DFT results

According to r2SCAN+rVV10, trigonal La4Sb2I3 [P-3m1] has a net magnetization of 0.00 Bohr magnetons per atom.
According to r2SCAN meta-GGA, monoclinic Ag4HgGe2S7 [Cc] has a formation energy of -0.30 eV/atom.
According to r2SCAN, Reuss's bound at 300 K, orthorhombic Ca2ZrO4 [Pbam] has a Reuss bulk modulus KR at room temperature (r2SCAN) of 125.6 GPa.
At the Boltzmann equation in r2SCAN level, spinel CdFe2O4 [Fd-3m] (temperature: 300) (remark: without scattering by spins) shows a Tr(κL)/3 at room temperature from DFT (r2SCAN) and the Boltzmann transport equation of 7.25 W m⁻¹ K⁻¹, a lattice contribution to the thermal conductivity along the least conducting axis at room temperature, calculated by solving the BTE with the r²SCAN functional of 7.25 W m⁻¹ K⁻¹ and a highest-to-lowest directional ratio of lattice thermal conductivity κl at room temperature obtained by solving the BTE with r2SCAN force constants of 1.00.
At the r2SCAN meta-GGA level, the (001) tetragonal Ni6GaAs surface [P4/mmm] shows a surface energy σ of 1.84 J/m2.
According to r2SCAN meta-GGA, monoclinic Y2FeCrO6 [P21/c] has a decomposition energy (negative if stable) of 3 meV/atom.
According to the bands' velocities (r2SCAN, with PBEsol's spin-orbit correction), orthorhombic Sr2PtGa [Amm2] (spin-orbit: if heavy) has a r²SCAN intraband plasma frequency with spin-orbit coupling correction, if any of 3.66 eV.
At the r2SCAN meta-GGA level, cubic PbZr3O4F6 [Fm-3m] shows a density of 6.67 g cm⁻³, a decomposition energy (negative if stable) of -33 meV/atom and a cohesive energy per atom of 6.26 eV/atom.
At the r2SCAN meta-GGA level, cubic MnN [F-43m] shows a density of 5.22 g cm⁻³, a decomposition energy (negative if stable) of 149 meV/atom, a cohesive energy per atom of 4.45 eV/atom and a N(EF) of 0.69 per eV per atom.
According to r2SCAN+U, monoclinic Ge2VO6 [C2/c] has a min. optical phonon freq. of 74 1/cm.
At the r2SCAN meta-GGA level, the (103) tetragonal MgZnSi2P4 surface [I-4] (remark: may be polar) shows a surface energy σ of 1.04 J/m2.
At the GW (G0W0@r2SCAN) level, Ruddlesden-Popper Ba2PbO4 [I4/mmm] (start: r²SCAN) shows a calculated bandgap of 2.54 eV. Experimentally, it has a band gap of 1.7 eV (tetragonal, powder).
At the r2SCAN meta-GGA level, trigonal SnTe2 [P-3m1] shows a root mean square Fermi velocity of 10.04 10⁵ m/s, a ħω_p,a of 6.13 eV, a plasma frequency along the b axis of 6.13 eV and an unscreened plasma frequency along c of 7.26 eV.
According to r2SCAN meta-GGA, tetragonal LaMn2Si2 [I4/mmm] has a hyperbolic bandwidth of 0.00 eV, a C* (CIE L*C*h) of 4, a L* value of 76, a redness (a*) of -2, a yellowness (b*) of 3 and a lowest principal plasma energy of 2.21 eV.
At the r2SCAN meta-GGA level, hexagonal GdPd2Al3 [P6/mmm] shows a density of 7.08 g cm⁻³, a decomposition energy (negative if stable) of -37 meV/atom, a cohesive energy per atom of 4.71 eV/atom and a N(EF) of 0.39 per eV per atom.
According to r2SCAN+DMFT at 600 K with a fixed double counting, paramagnetic, with an assumed rate for phonons, orthorhombic Gd2Co2Al [Immm] (remark: with mostly assumed scattering) has a DMFT resistivity at 600 K of 61 micro-ohm cm and a DFT+DMFT thermopower S(600 K) of -17.3 uV/K.